| Compound | Space group | Case | Functional | Remark | Volume [Å³ per atom] | experiment |
|---|---|---|---|---|---|---|
| In6AlSb7 | R3 | -3.6% isotropic strain within the (0001) plane | GGA-PBE | - | 33.7 | - |
| cubic rhenium trioxide | - | external pressure of 15 GPa | PET-OMat-S (machine-learned potential) | - | 12.9 | ReO3 (Pm-3m) at ambient pressure: volume 13.02 Å³/atom (diffraction) |
| strontium copper tungstate | Fm-3m | - | PET-OMat-S (machine-learned potential) | - | 12.8 | Sr2CuWO6 (I4/m): volume 12.32 Å³/atom (diffraction) |
| ordered Mg0.5Zn0.5O | Pmm2 | - | PET-OMAD-S (machine-learned potential) | - | 9.5 | - |
| TaW2Mo3 | Pm | +1.5% uniaxial strain along [100] | PET-MAD-S 1.6 (machine-learned potential) | - | 16.3 | - |
| Ti4Ru2CN | P-3m1 | - | GGA-PBE | - | 12.5 | - |
| wurtzite mercury telluride | P63mc | - | Stillinger-Weber (force field) | - | 33.7 | HgTe (F-43m): volume 33.50 Å³/atom (diffraction) |
| rhombohedral iron(III) fluoride | - | +3% isotropic strain within the (0001) plane | PET-OMat-S (machine-learned potential) | doubtful: the cell's symmetry or starting geometry may have kept it from a lower structure | 14.7 | unstrained FeF3 (R-3c): volume 12.98 Å³/atom (diffraction) |
| EuH2 | Pnma | +0.75% biaxial strain in the (001) plane | GGA-PBEsol | - | 12.5 | unstrained EuH2 (Pnma): volume 14.20 Å³/atom (diffraction) |
| palladium | Fm-3m | - | LDA | - | 14.2 | volume 14.71 Å³/atom (diffraction) |
| Sc2AlN3 | Immm | - | r²SCAN | - | 10.5 | - |
| RhCu2Al6 | I4/mmm | external pressure of 3 GPa | PW91 | - | 16.2 | - |
| Cd2BVO6 | R3 | - | PET-OMat-S (machine-learned potential) | - | 11.8 | - |
| Sr2TiBiO6 | P4/mmm | - | MACE-MPA-0 (machine-learned potential) | - | 14.4 | - |
| B2 HfCo | - | - | CHGNet 0.3.0 (machine-learned potential) | not the ground state | 15.8 | volume 15.84 Å³/atom (diffraction) |
| ordered Ga1.5Al1.5Sb1.5As0.5Bi | Cm | external pressure of 3 GPa | LDA | - | 26.5 | - |
| La2ScAlO6 | R-3 | +0.8% isotropic strain within the (0001) plane | SCAN | - | 12.2 | - |
| L10 FeNi | P4/mmm | - | GGA-PBEsol | - | 10.9 | volume 11.49 Å³/atom (diffraction) |
| BaBi2 | P6/mmm | - | GGA-PBE | - | 39.9 | - |
| YScGa2O6 | P-3m1 | +3% biaxial strain in the (10-10) plane | r²SCAN | - | 12.1 | - |
| NbZrSi2O8 | I-4m2 | -3% isotropic strain within the (110) plane | GGA-PBEsol | - | 10.5 | - |
| gold | Fm-3m | - | rSCAN | - | 17.6 | volume 16.88 Å³/atom (293 K, diffraction) |
| Rh3Pb2Te2 | R-3m | - | r²SCAN | - | 22.1 | - |
| CuCo2BiO4 | C2/m | at 20 GPa | GGA-PBEsol | - | 10.2 | - |